Within DFT (PBE), Ir1 Si1 Ti1 (space group Pnma) (ε_[010] = +2.4%, uniaxial) is found to have a theoretical electronic band gap of 0.00 eV.
Within GFN1-xTB (tight binding), C6 Si5 Sn1 (space group P3m1) (ε_[0001] = +3%, uniaxial) is found to have a strain energy E_s of 12.54 meV atom⁻¹ and a uniaxial stress (tension positive) of 11.38 GPa.
Within DFT (PBEsol), Hf1 Nb1 O8 Ti2 (space group Cmm2) (ε_[100] = +1%, uniaxial) is found to have a largest O–ligand distance in the first coordination shell of 2.072 Å and an average transverse strain of -0.147 %.
Within PBE+D3(BJ), ordered In0.5Ga0.5Se0.5Te0.5 (space group P-6m2) (remark: doubtful: the gap is so narrow that the bands may be inverted) is found to have a hole conductivity effective mass (directional harmonic mean) of 0.090 m_e.
Y2FeGe4O12 (space group P-1) was studied in PBE+U, where its maximum spin magnetic moment on a single atom equals 3.760 Bohr magnetons.
Within DFT (PBE), CoAg3 (space group P-6m2) (+1% biaxial strain in the (0001) plane) is found to have a cell volume per atom of 16.4 Å³ per atom.
AuCuSn2 (space group Pnnm) (+1% uniaxial strain along [010]) was studied in RPBE, where its DOS within ~0.2 eV of E_F equals 0.324 states/eV per atom.
Within PET-OMAD-S (machine-learned potential), Ag1 Mo1 (space group Cmmm) is found to have a bulk modulus of 194 GPa.
Within PET-MAD-S 1.6 (machine-learned potential), hcp Ir (space group P63/mmc) is found to have a cell volume per atom of 14.4 Å³ per atom. When Ir (Fm-3m) is measured, the volume is 14.15 Å³/atom (diffraction).
Within DFT (PBE), an ultrathin sheet of Sc2 Se2 Te1 (at the lattice parameters of Ga2Se2Te) is found to have an electron affinity (EA) of 4.72 eV.
Mo6 Ti1 (space group Fmmm) ((010) biaxial strain, ε = -2.4%) was studied in LDA (VWN), where its DOS within ~0.2 eV of E_F equals 0.685 states/eV per atom.
MnP-type IrSi was studied in PET-OMat-S (machine-learned potential), where its cell volume per atom equals 14.5 Å³ per atom. In the lab, it shows a volume of 13.99 Å³/atom (diffraction).
ordered Hg0.25Mg0.75S0.5Se0.5 (space group P3m1) was studied in DFT (LDA), where its hole conductivity effective mass (directional harmonic mean) equals 0.312 m_e.
Al1 Ni2 (space group P-3m1) (ε_[11-20] = +1.5%, uniaxial) was studied in DFT (LDA), where its DOS within ~0.2 eV of E_F equals 0.522 states/eV per atom, its strain energy E_s equals 0.011 meV atom⁻¹ and its uniaxial stress (tension positive) equals 0.064 GPa.
Within DFT (PBE), P1 Ta1 (space group Fm-3m) (remark: without LO-TO splitting) is found to have an ω_max(Γ) of 263 cm⁻¹. In the lab, P1 Ta1 (I41md) shows a highest zone-centre phonon of 411 cm⁻¹ (single crystal, Raman at room temperature).
Al1 B1 N3 Y1 (space group Cmcm) was studied in r2SCAN+rVV10 (remark: doubtful: it includes the strain energy of another functional's geometry), where its heat of formation equals -1.06 eV atom⁻¹.
Mo1 O8 Si1 Ta2 (space group P-4m2) was studied in DFT (PBE), where its heat of formation equals -2.03 eV atom⁻¹.
Within DFT (PBEsol), ordered Mg0.5Cd0.5Cr2Se4 (space group F-43m) (AFM stacking of FM (001) layers) is found to have a cell volume per atom of 21.5 Å³ per atom.
Ge3Si5 (space group Cmm2) (at 4 GPa) was studied in Tersoff (force field), where its lowest zone-center optical phonon frequency (negative if imaginary) equals 173.1 cm⁻¹.
Within LAK, GeBi4Te7 (space group P-3m1) is found to have a theoretical minimum direct band gap of 0.678 eV. When GeBi4Te7 (P-3m1) is measured, the band gap is 0.22 eV (0 K, intrinsic conductivity against temperature).
Within DFT (PBEsol), Au1 Cs2 Cu1 O2 (space group C2/m) is found to have a heat of formation of -0.93 eV atom⁻¹.
2H-MoS2 (at a pressure of 0.5 GPa) was studied in LDA (VWN), where its theoretical minimum direct band gap equals 1.670 eV.
L12 Pt3Ni was studied in EAM (force field) (remark: not the ground state; without LO-TO splitting), where its ω_max(Γ) equals 200 cm⁻¹.
O4 Ti1 V1 (space group P-421m) ((001) biaxial strain, ε = +0.5%) was studied in DFT (PBEsol), where its lattice constant a equals 4.584 Å, its c-axis lattice parameter equals 5.751 Å, its theoretical density equals 4.474 g/cm3, its avg. NN distance r_NN equals 1.898 Å, its minimum first-shell distance around O equals 1.874 Å and its largest O–ligand distance in the first coordination shell equals 1.985 Å.
rhombohedral Bi2Se3 (space group R-3m) was studied in r2SCAN+D4, where its cell volume per atom equals 29.2 Å³ per atom. Measurements on it find a volume of 28.38 Å³/atom (diffraction).
Within DFT (PBE), Co1 Si2 (space group Cmce) is found to have a DOS within ~0.4 eV of E_F of 0.310 states/eV per atom.
Co4GeBi (space group P-6m2) was studied in SevenNet-0 (machine-learned potential), where its heat of formation equals 0.23 eV atom⁻¹.
ordered CdS0.5Se0.5 (space group P4/mmm) was studied in revPBE, where its DOS within ~0.2 eV of E_F equals 0.082 states/eV per atom.
Within DFT (PBEsol), O6 Si2 Sn1 (space group C2) is found to have an electron effective mass of 0.57 m_e.
Hf2 La1 Na1 O6 (space group I-42m) ((110) biaxial strain, ε = -2%) was studied in DFT (r2SCAN) (remark: doubtful), where its electron effective mass equals 1.09 m_e.
Within DFT (PBEsol), ordered Ta0.25Nb0.75N (space group P-6m2) is found to have a heat of formation of -1.37 eV atom⁻¹.
Al2 Mg1 O6 Zr1 (space group Pmma) (Pmma site ordering, fraction of unlike pairs = 33%) was studied in MACE-MPA-0 (machine-learned potential), where its heat of formation equals -3.07 eV atom⁻¹.